Calculated properties

Measurements on NbSiAs (P4/nmm) find a volume of 16.04 Å³/atom (diffraction). With PET-MAD-S 1.6 (machine-learned potential), we obtain for NbSiAs (P4/nmm) a V/N of 16 Å^3/atom.
With r²SCAN+rVV10, we obtain for neutral Li in an interstitial position (Li$_\text{i}$) in WMoSe$_2$Te$_2$ (P$\bar{6}$m2) (24-atom cell, from the pure elements) (remark: doubtful: it includes the strain energy of another functional's geometry) a defect formation enthalpy ΔH$_f$ of -0.2 eV.
Calculations on a (010)-oriented monoclinic HfO$_2$ surface (5.2 Å film) with PBE (remark: doubtful: it includes the strain energy of another functional's geometry) yield a surface energy σ of 2.5 J m⁻².
Calculations on Ca$_2$TiSnO$_6$ (I4/m) with rigid-ion Morse (force field) (remark: doubtful: the cell and its end members may not have kept one structure) yield a ΔH$_{mix}$ relative to CaTiO$_3$ (I4/mcm) and CaSnO$_3$ (I4/mcm) of 0.922 meV per atom.
Calculations on the (010) surface of ZrTi2N3 (Immm) (4.4 Å film) with PBEsol yield an average nearest-neighbor distance ⟨d$_{NN}$⟩ of 2.090 Å, a geometric slab thickness excluding atomic radii of 2.287 Å and a minimum distance between any two atoms of 2.060 Å.
Calculations on Zr substituting for Ti in TiSi (Cmmm) (12.5% Zr) with LDA yield an a-axis length of 3.625 Å, a lattice parameter b of 4.158 Å, a c of 3.782 Å, an average bond length at the dopant site (12 nearest neighbors) of 2.781 Å and a ΔV$_{atom}$/V$_{atom}$ of 3.176 %.
With PBEsol, we obtain for neutral interstitial O (O$_\text{i}$) in inverse spinel CdIn$_2$O$_4$ (Imma) (28-atom cell) a maximum host-atom displacement Δr$_{max}$ of 0.744 Å.
With r²SCAN+D3(BJ), we obtain for Hf3SSe2Te3 (P3m1) a formation energy per atom of -1.3 eV atom⁻¹.
With PET-MAD-S 1.6 (machine-learned potential), we obtain for Cs$_2$In$_2$Br$_3$F$_3$ (R3m) a formation energy per atom of -2.1 eV atom⁻¹.
Experimentally, Al0.5In0.5P (alloy, F-43m) has a smallest direct gap of 2.61 eV (film, 6e+17 carriers per cm³, p-type cladding layer in laser structure, photoreflectance). Calculations on neutral In on the Al site (InAl) in InAlP$_2$ (P$\bar{4}$m2) (32-atom cell) with HSE06@PBE yield a theoretical widest gap in the density of states around E$_F$ of 2.263 eV and a theoretical energy gap between occupied and unoccupied states of 2.263 eV.
With r2SCAN, we obtain for a (11$\bar{2}$0)-oriented Ga$_2$AlAs$_2$Sb surface (P3m1) (8.2 Å film) an ionisation energy of 5.1 eV.
Calculations on the neutral Nb vacancy (VNb) in Hf$_3$Nb$_2$CN$_4$ (R$\bar{3}$m) (40-atom cell) with PBEsol yield an electronic DOS in a window of about ±0.4 eV centered on the Fermi energy of 0.291 states/eV per atom.
With PBEsol+D3, we obtain for the (110) surface of 3C-SiC (F-43m) (9.3 Å film, hydrogen-capped) an ionisation energy of 5.1 eV.
With PBEsol, we obtain for PtCuAl2 (P4/mmm) an electronic DOS in a window of about ±0.4 eV centered on the Fermi energy of 0.256 states/eV per atom.
With PBE, we obtain for a (100)-oriented PdNiGe$_2$ surface (Pmn2$_1$) (5.4 Å film) a work function of 4.4 eV.
Calculations on a (11$\bar{2}$0)-oriented GeSi$_3$ surface (R3m) (7.8 Å film, hydrogen-capped) with r2SCAN yield an ionisation energy of 4.8 eV.
Calculations on a neutral Se vacancy (site 1 of 2) in Cd3Hg3Se2Te4 (P1) (24-atom cell, from the pure elements) with r²SCAN+D3(BJ) (remark: doubtful: it includes the strain energy of another functional's geometry) yield a defect formation enthalpy ΔH$_f$ of 1.9 eV.
With PBEsol, we obtain for B incorporated on the C sublattice (BC) (next to 6 Zr) in Zr$_3$NbC$_4$ (R$\bar{3}$m) (1 in 16) an electronic DOS in a window of about ±0.4 eV centered on the Fermi energy of 0.256 states/eV per atom.
With rVV10, we obtain for a 2D sheet of Bi$_3$SbTe$_6$ (Cm) (2 layers) (remark: doubtful) a CBM depth below vacuum of 4.8 eV.
Calculations on In$_2$Cu (Fm$\bar{3}$m) with PBEsol yield an a-axis length of 6.261 Å.
With r2SCAN, we obtain for C incorporated on the N sublattice (CN) in TaMoN$_2$ (P$\bar{3}$m1) (5.56% C) an a-axis length of 2.891 Å, a c of 5.770 Å, an average bond length at the dopant site (6 nearest neighbors) of 2.199 Å and a ΔV$_{atom}$/V$_{atom}$ of 0.317 %.
With LDA, we obtain for a film, in (11$\bar{2}$0) orientation, of CaMg (about 7 Å thick ({110} on the underlying cubic axes)) an electronic DOS in a window of about ±0.2 eV centered on the Fermi energy of 1.012 states/eV per atom.
Calculations on AgSn$_2$ (Fm$\bar{3}$m) with PBE yield an electronic DOS in a window of about ±0.4 eV centered on the Fermi energy of 0.495 states/eV per atom.
When bulk PbSnS2 (Pnma) is measured, the optical gap is 1.05 eV. With HSE06@PBE, we obtain for a (10$\bar{1}$0)-oriented PbSnS$_2$ surface (R$\bar{3}$m) (5.9 Å film) a theoretical band gap of 1.0 eV.
With r2SCAN, we obtain for Pb substituting for As (site 2 of 2) in Nb3AsP2 (Imm2) (16.7% Pb) an electronic DOS in a window of about ±0.4 eV centered on the Fermi energy of 0.286 states/eV per atom.
Calculations on a sheet of WSSe (R3m) (3 layers) with HSE06@PBE (remark: doubtful) yield an ionisation energy of 5.8 eV.
Calculations on neutral N in an interstitial position (N$_\text{i}$) in KCu$_4$Se$_3$ (P4/mmm) (32-atom cell, from the pure elements) with PBEsol yield a defect formation enthalpy ΔH$_f$ of 1.9 eV.
Calculations on a neutral As-on-Al antisite (next to 3 As and 1 P) in GaAl2PAs2 (P3m1) (24-atom cell, from the pure elements) with PBE yield a defect formation enthalpy ΔH$_f$ of 2.3 eV.
Calculations on a (001)-oriented TiIrSi$_2$ surface (P2$_1$/m) (18.1 Å film) with r2SCAN yield a work function of 5.0 eV.
Calculations on a (11$\bar{2}$0)-oriented TaSiC$_2$ surface (R3m) (8.0 Å film) with PBE (remark: doubtful: it includes the strain energy of another functional's geometry) yield a surface energy σ of 1.9 J m⁻².
Calculations on B6As (R-3m) with PBEsol+D3(BJ) yield a formation energy per atom of -0.2 eV atom⁻¹.
Calculations on a (110)-oriented HfZrC$_2$ surface (P4/mmm) (7.0 Å film) with PBEsol (remark: doubtful: the k-mesh, or the interpolation on it, may be too coarse) yield an electronic DOS in a window of about ±0.2 eV centered on the Fermi energy of 0.185 states/eV per atom.